Simulation summary

Calculations on Cl4 N1 V1 (P-1) with r²SCAN+U+rVV10 yield a shear modulus of 7.4 GPa, a Young's modulus of 18.9 GPa, a Poisson ratio of 0.28, a density of 2.56 g/cm³, a hydrostatic bulk modulus of 12.6 GPa and a universal anisotropy index of 5.0.

Experiment gives C6H13HgNO2Se (P21) a volume of 11.13 Å³/atom (293 K, diffraction). With r²SCAN+rVV10, we obtain for C6H13HgNO2Se (P21) a volume of 10 Å³/atom.